DFT results

When a (110) film of InP (about 12 Å thick, with N for the outermost P) is calculated with DFT-LDA, the E_vac − E_VBM is 4.85 eV.
We ran HSE06@PBE on an atomically thin sheet of magnesium zinc chloride MgZnCl4 [C2/m] (2 layers) and found that its E_vac − E_VBM is 8.94 eV.
When a sheet of ScNbP2Br2 [Pm] (2 layers) is calculated with DFT-LDA (remark: doubtful), the E_vac − E_VBM is 5.87 eV.
When the (11-20) surface of wurtzite CdO [P63mc] (5.5 Å film) is calculated with PBE+D3, the E_vac − E_VBM is 5.78 eV.
When the wurtzite boron nitride(11-20) surface (5.1 Å film) is calculated with DFT (PBEsol), the E_vac − E_VBM is 6.62 eV.
We ran PBE+D3(BJ) on a (110) slab of GaP (gallium(III) phosphide) (3.8 Å film) and found that its E_vac − E_VBM is 5.58 eV. When it is measured, the ionisation energy is 6.01 eV ((110) face).
When an atomically thin sheet of HfSn3S6Se2 is calculated with DFT (PBEsol), the E_vac − E_VBM is 6.20 eV.
We ran DFT (PBEsol) on a (11-20) slab of cadmium zinc sulfide Cd2ZnS3 [P3m1] (8.1 Å film) and found that its E_vac − E_VBM is 6.05 eV.
We ran PW91 on the Pb5S3SeTe(11-20) surface [R3m] (6.4 Å film) and found that its E_vac − E_VBM is 4.42 eV.
We ran DFT-LDA on the AlInGaPSb2(110) surface [C222_1] (17.2 Å film) and found that its E_vac − E_VBM is 4.64 eV.
We ran DFT (PBEsol) on the alpha-quartz germania(0001) surface (5.7 Å film) and found that its E_vac − E_VBM is 8.14 eV.
When a (110) slab of magnesium zinc oxide MgZnO2 [P4/mmm] (8.4 Å film) is calculated with DFT-LDA, the E_vac − E_VBM is 4.75 eV.
We ran HSE06@PBE on a sheet of HfZr2Se6 [R-3] (2 layers) and found that its E_vac − E_VBM is 6.02 eV.
When a (100) slab of stishovite (silicon dioxide) [P4_2/mnm] (14.7 Å film) is calculated with revPBE, the E_vac − E_VBM is 8.22 eV. In experiments on SiO2 (amorphous), the ionisation energy is 9.4 eV.
When a sheet of InBr3 [C2/m] (1 layer) is calculated with LAK, the E_vac − E_VBM is 7.73 eV.
We ran DFT-LDA on the SiGe3(010) surface [Imm2] (13.1 Å film, hydrogen-capped) and found that its E_vac − E_VBM is 4.32 eV.
We ran DFT (PBE) on the Sc2TiSiO7(010) surface [Cm] (13.1 Å film) and found that its E_vac − E_VBM is 6.29 eV.
We ran DFT (PBE) on a (11-20) slab of sodium tantalum niobium oxide Na2TaNbO6 [R-3] (11.1 Å film) and found that its E_vac − E_VBM is 6.40 eV.
When a (010) slab of barium copper oxide Ba2CuO3 [Immm] (8.2 Å film) is calculated with DFT (PBEsol), the E_vac − E_VBM is 3.13 eV.
When the (110) surface of Cs2GeF6 [Fm-3m] (9.7 Å film) is calculated with DFT (PBEsol), the E_vac − E_VBM is 8.09 eV.
We ran DFT (PBEsol) on a (110) slab of zirconium tin sulfide ZrSnS4 [Imma] (7.7 Å film) and found that its E_vac − E_VBM is 6.19 eV.
When the (11-20) surface of Al2AsP [P3m1] (5.9 Å film) is calculated with DFT (PBE), the E_vac − E_VBM is 5.56 eV.
When a (001) slab of InCl (indium(I) chloride) [Cmcm] (6.7 Å film) is calculated with DFT (PBE), the E_vac − E_VBM is 5.19 eV.
When the (11-20) surface of K4BePAs [R3m] (5.7 Å film) is calculated with DFT (PBE), the E_vac − E_VBM is 1.99 eV.